With GGA-PBEsol, we obtain for orthorhombic HfCrNi<sub>6</sub> [Pmm2, no. 25] a cell volume per atom of 11.6 Å^3/atom.

Calculations on tetragonal Hf<sub>2</sub>RuPdP<sub>2</sub> [I-42d, no. 122] with r²SCAN yield a calculated smallest valence-to-conduction band gap at the same k-point of 0.997 eV.

Calculations on monoclinic BiAlB<sub>2</sub>O<sub>6</sub> [C2, no. 5] (sheared by +3.38% between the [100] and [010] axes) with GLLB-SC (remark: doubtful) yield a hole effective mass m<sub>h</sub>* harmonically averaged over directions of 2.524 m₀.

With HSEsol, we obtain for tetragonal Mg<sub>2</sub>GdLi [I4/mmm, no. 139] (using the Mg<sub>2</sub>GdAg cell parameters) a calculated energy gap of 0.00 eV.

Calculations on Ca2AlTaO6 [Fm-3m] with WC yield a cell volume per atom of 11.3 Å^3/atom.

Calculations on monoclinic Fe<sub>3</sub>Co<sub>4</sub>Pd [Pm, no. 6] (+1.5% (001) biaxial strain) with r²SCAN yield a N(E) within ~0.2 eV of E<sub>F</sub> of 0.734 states/eV per atom, a spin polarization ratio near the Fermi energy of -64.64 % and a max. atomic spin moment m<sub>s</sub> of 2.920 μB.

Calculations on monoclinic Pt<sub>8</sub>AgAu [P2/m, no. 10] with GGA-PBEsol yield a formation energy from the elements of 0.01 eV/atom.

Experiment gives unstrained ZrSi2 (Cmcm) a volume of 16.71 Å³/atom (diffraction). With GGA-PBEsol, we obtain for C49 ZrSi<sub>2</sub> (+2% (010) biaxial strain) a cell volume per atom of 16.7 Å^3/atom.

With r²SCAN, we obtain for cubic Lu<sub>2</sub>V<sub>2</sub>O<sub>7</sub> [Fd-3m, no. 227] (using the Lu<sub>2</sub>Zr<sub>2</sub>O<sub>7</sub> cell parameters) an average distance from each atom to its closest neighbor of 2.081 Å and a mean bond length between the V site and its 6 nearest neighbours of 2.016 Å.

With GGA-PBEsol, we obtain for tetragonal Hf<sub>2</sub>Co<sub>3</sub>NiSi<sub>4</sub> [P-4m2, no. 115] an arithmetic mean of the Voigt and Reuss shear moduli of 104.0 GPa, a VRH Young's modulus of 265.3 GPa, a C11 of 300.8 GPa, a C12 of 123.4 GPa, a C13 of 147.5 GPa and a C33 of 340.7 GPa.

With HSE, we obtain for Ga7N2P5 [I-4m2] (+2.25% uniaxial strain along [001]) a calculated smallest valence-to-conduction band gap at the same k-point of 1.085 eV.

With SOGGA11, we obtain for trigonal W<sub>2</sub>CoNi<sub>2</sub>Si<sub>4</sub> [P3m1, no. 156] a N(E) within ~0.2 eV of E<sub>F</sub> of 0.400 states/eV per atom.

With PBEsol+U, we obtain for tetragonal USiO<sub>4</sub> [I4<sub>1</sub>/amd, no. 141] a net magnetization of 0.33 μ_B/atom.

With HSE, we obtain for monoclinic Ba<sub>3</sub>Al<sub>2</sub>In<sub>4</sub> [C2/m, no. 12] a N(E) within ~0.2 eV of E<sub>F</sub> of 0.384 states/eV per atom.

Calculations on orthorhombic Hf<sub>5</sub>In<sub>3</sub> [Cmmm, no. 65] with PET-OMAD-S (machine-learned potential) yield a cell volume per atom of 21.1 Å^3/atom.

With HSE, we obtain for cubic AgBC<sub>4</sub>N<sub>4</sub> [P-43m, no. 215] (uniaxially strained by +1.6% along [001], zero transverse strain) (remark: doubtful) a hole effective mass m<sub>h</sub>* harmonically averaged over directions of 5.142 m₀.

Calculations on triclinic Mg<sub>3</sub>PbZn<sub>2</sub>S<sub>6</sub> [P1, no. 1] with GW (G0W0@r2SCAN) yield a calculated energy gap of 2.97 eV.

With GGA-PBEsol, we obtain for cubic Mo<sub>3</sub>Sb [Pm-3n, no. 223] (+3% (001) biaxial strain) a cell volume per atom of 16.9 Å^3/atom.

Calculations on monoclinic AlB<sub>2</sub>N<sub>3</sub> [Cm, no. 8] with rev-vdW-DF2 (remark: doubtful) yield a hole effective mass m<sub>h</sub>* harmonically averaged over directions of 1.088 m₀.

With DFT-LDA, we obtain for spinel Ni<sub>2</sub>GeO<sub>4</sub> a formation energy from the elements of -1.32 eV/atom.

Calculations on orthorhombic TiTe<sub>3</sub>Se [Ama2, no. 40] (using the HfTe<sub>3</sub>Se cell parameters) with r²SCAN yield a Debye temperature (elastic) of 198.6 K.

With r²SCAN, we obtain for orthorhombic ordered Ta<sub>0.5</sub>Nb<sub>0.5</sub>O<sub>2</sub> [Pmn2<sub>1</sub>, no. 31] (external pressure of 20 GPa) a cell parameter a of 2.810 Å, a b-axis lattice constant of 9.899 Å, a lattice constant c of 4.649 Å, a density of 8.675 g/cm³, an average distance from each atom to its closest neighbor of 1.956 Å and a shortest bond length from Ta to its first coordination sphere of 1.930 Å.

In experiments on NiSe2 (Pa-3), the volume is 17.67 Å³/atom (diffraction). Calculations on marcasite-type NiSe<sub>2</sub> with r2SCAN+SOC yield a cell volume per atom of 17.9 Å^3/atom.

Calculations on monoclinic C<sub>13</sub>H<sub>10</sub>N<sub>4</sub>O<sub>5</sub> [C2, no. 5] with RS-DDH yield a calculated energy gap of 4.08 eV.